Simulation summary

Calculations on the Au-Ag compound Au$_{6}$Ag in P4/mmm with SevenNet-l3i5 (machine-learned potential) yield a Voigt–Reuss–Hill shear modulus of 19.19 GPa, a Young's modulus (Voigt–Reuss–Hill average) of 54.48 GPa, an elastic stiffness coefficient c$_{11}$ of 128.8 GPa, an elastic stiffness coefficient c$_{12}$ of 110.6 GPa, an elastic stiffness coefficient c$_{13}$ of 102.7 GPa and an elastic stiffness coefficient c$_{33}$ of 127.5 GPa.

Calculations on the Ti-Rh-Pt-Ga compound Ti$_{2}$RhPtGa$_{2}$ in P$\bar{6}$m2 with DFT (PBEsol) yield an elastic stiffness coefficient c$_{33}$ of 240.2 GPa, an elastic stiffness coefficient c$_{44}$ of 25.78 GPa, a Hill-averaged Poisson ratio of 0.371, a v$_{L}$ (polycrystal) of 4.934 km/s, a transverse wave speed c$_{T}$ in a polycrystalline solid of 2.236 km/s and a Debye temperature (elastic) of 307.4 K.

Calculations on AlB$_{3}$N$_{4}$ in P$\bar{4}$m2 (at 12 GPa) with TASK yield a theoretical minimum direct energy gap of 4.589 eV.

With r²SCAN0, we obtain for HfO$_{2}$ (hafnium oxide) in Pca2$_{1}$ (-3% biaxial strain in the (001) plane) a theoretical minimum direct energy gap of 7.185 eV. Measurements on unstrained HfO2 (phase not stated) find a smallest direct gap of 5.9 eV.

Calculations on As$_{4}$Ga$_{4}$InP in R3m with DD-RSH-CAM yield a theoretical VBM–CBM gap of 0.90 eV.

With r2SCAN meta-GGA, we obtain for Cd$_{2}$ZnTe$_{3}$ (cadmium zinc telluride) in P3m1 a lowest optical-branch frequency at the BZ center (negative for an imaginary mode) of 27.34 cm^-1, an average lattice thermal conductivity at room temperature of 4.518 W/(m·K), a κ$_{lat}$ ⊥ c at room temperature of 4.467 W/(m·K), a lattice thermal conductivity κ$_{L}$ along c at room temperature of 4.620 W/(m·K) and a Tr(κ$_{L}$)/3 at room temperature with zero isotopic mass variance of 4.601 W/(m·K).

Calculations on HfTaB4 in P6/mmm with DFT-LDA yield a N(E) within ~0.2 eV of E$_{F}$ of 0.204 states/eV per atom.

Calculations on AlCoRhNi in Pmmm with HISS (remark: doubtful: it relaxed to a cell whose proportions differ from the given one's by over 8%) yield a bulk modulus B of 165 GPa.

Calculations on Sr$_{2}$Ir$_{2}$GaSi (strontium iridium gallium silicide) in P4mm with DFT (PBEsol) yield a N(E) within ~0.2 eV of E$_{F}$ of 0.487 states/eV per atom, a Voigt–Reuss–Hill shear modulus of 39.68 GPa, a Young's modulus (Voigt–Reuss–Hill average) of 94.36 GPa, an elastic stiffness coefficient c$_{11}$ of 164.5 GPa, an elastic stiffness coefficient c$_{12}$ of 48.17 GPa and an elastic stiffness coefficient c$_{13}$ of 25.29 GPa.

Calculations on Y2InAlS6 in R3 with r2SCAN meta-GGA (remark: without LO-TO splitting) yield a highest-frequency Γ mode without LO–TO splitting of 333 cm^-1.

With PET-OMat-S (machine-learned potential), we obtain for SrSn$_{5}$Te$_{6}$ (strontium tin telluride) in C2/m a cell volume per atom of 34.0 A^3/atom.

With DFT (PBEsol), we obtain for SrRh2As2 in I4/mmm a N(E) within ~0.2 eV of E$_{F}$ of 0.635 states/eV per atom, a Voigt–Reuss–Hill shear modulus of 34.51 GPa, a Young's modulus (Voigt–Reuss–Hill average) of 91.36 GPa, an elastic stiffness coefficient c$_{11}$ of 159.5 GPa, an elastic stiffness coefficient c$_{12}$ of 68.87 GPa and an elastic stiffness coefficient c$_{13}$ of 67.00 GPa.

Calculations on the Sc-Zr-Ni compound ScZrNi$_{2}$ in Fm$\bar{3}$m with DFT (PBEsol) (remark: without LO-TO splitting) yield a highest-frequency Γ mode without LO–TO splitting of 241 cm^-1.

Calculations on the Mo-Rh compound Mo$_{3}$Rh in Fm$\bar{3}$m with DFT (PBEsol) yield a lowest optical-branch frequency at the BZ center (negative for an imaginary mode) of -115.0 cm^-1.

With GLLB-SC, we obtain for GaLiSSe in I2$_{1}$2$_{1}$2$_{1}$ (-1.5% biaxial strain in the (001) plane) a theoretical VBM–CBM gap of 4.36 eV.

With r²SCAN+D3(BJ), we obtain for La3H2FCl6 in Cm a crystallographic density D$_{x}$ of 3.873 g/cm^3, an average nearest-neighbor distance ⟨d$_{NN}$⟩ of 2.617 Å, a cell length a of 7.082 Å, a cell parameter along the b axis of 12.27 Å, a c lattice constant of 6.840 Å and a lattice angle β of the conventional cell of 110.2 degrees.

Calculations on SrRuIrS$_{6}$ (strontium ruthenium iridium sulfide) in P312 with HSE06 hybrid DFT yield a N(E) within ~0.2 eV of E$_{F}$ of 0.201 states/eV per atom.

With r²SCAN+D4, we obtain for FH$_{3}$K$_{2}$Mg in Immm (at 6 GPa) a theoretical minimum direct energy gap of 4.768 eV.

Calculations on Ir4PdAuZn6 in I4/mmm (+2% uniaxial strain along [001], other dimensions held) with r2SCAN meta-GGA yield a N(E) within ~0.4 eV of E$_{F}$ of 0.442 states/eV per atom, an E$_{strain}$ of 4.366 meV atom⁻¹ and a uniaxial stress (tension positive) of 4.814 GPa.

Calculations on AsBa$_{4}$Cl$_{2}$Rh in P2/m with r²SCAN+D3(BJ) yield a theoretical VBM–CBM gap of 1.08 eV.

With HISS, we obtain for the Ba-Cu compound Ba$_{2}$Cu in Amm2 a N(E) within ~0.2 eV of E$_{F}$ of 0.729 states/eV per atom and a mean Fermi velocity ⟨v$_{F}$⟩ of 4.319 10⁵ m/s.

With PET-OMat-S (machine-learned potential), we obtain for SrCdBiF (strontium cadmium bismuth fluoride) in P4/nmm (+1% uniaxial strain along [110]) an E$_{strain}$ of 0.258 meV atom⁻¹ and a uniaxial stress (tension positive) of 0.322 GPa.

Calculations on ScHfAl in P4/nmm (on the lattice of ScHfSn) with HSEsol+SOC yield a N(E) within ~0.2 eV of E$_{F}$ of 0.690 states/eV per atom.

Calculations on the Ru-Pt-Al compound RuPtAl$_{2}$ in P4/mmm with WC yield a N(E) within ~0.2 eV of E$_{F}$ of 0.180 states/eV per atom and a mean Fermi velocity ⟨v$_{F}$⟩ of 7.197 10⁵ m/s.

With HSE06 hybrid DFT, we obtain for ZnCd5S4Te2 in P1 a cell volume per atom of 27.4 A^3/atom.

With HSE06 hybrid DFT, we obtain for the Sc-Pt-Zn compound Sc$_{2}$Pt$_{3}$Zn in P$\bar{3}$m1 a heat of formation of -1.17 eV atom⁻¹.

With r2SCAN meta-GGA, we obtain for ScInN2 in I41/amd (+1.5% biaxial strain in the (001) plane) an E$_{strain}$ of 4.829 meV atom⁻¹ and an avg. in-plane stress (+ = tension) of 4.373 GPa.

Calculations on O$_{8}$SiSn$_{3}$ in R$\bar{3}$ with rigid-ion Morse (force field) (remark: without LO-TO splitting) yield a highest-frequency Γ mode without LO–TO splitting of 826 cm^-1.

Calculations on O$_{3}$SiZn ilmenite (at 2.5 GPa) with r2SCAN meta-GGA yield a volume change of -1.145 %.

Calculations on rock-salt InP in Fm$\bar{3}$m (-0.5% biaxial strain in the (110) plane) with CHGNet 0.3.0 (machine-learned potential) yield a cell volume per atom of 21.1 A^3/atom. When unstrained InP (F-43m) is measured, the volume is 25.03 Å³/atom (diffraction).

With DFT-LDA, we obtain for GeSi$_{3}$Sn$_{2}$ in I$\bar{4}$m2 (+3% biaxial strain in the (001) plane, other dimensions held) an E$_{strain}$ of 20.47 meV atom⁻¹ and an avg. in-plane stress (+ = tension) of 4.067 GPa.

With r2SCAN meta-GGA, we obtain for Al$_{4}$As$_{2}$PSb in R3m a lowest optical-branch frequency at the BZ center (negative for an imaginary mode) of 52.96 cm^-1, an average lattice thermal conductivity at room temperature of 37.06 W/(m·K), a κ$_{lat}$ ⊥ c at room temperature of 44.96 W/(m·K) and a Tr(κ$_{L}$)/3 at room temperature with zero isotopic mass variance of 37.45 W/(m·K).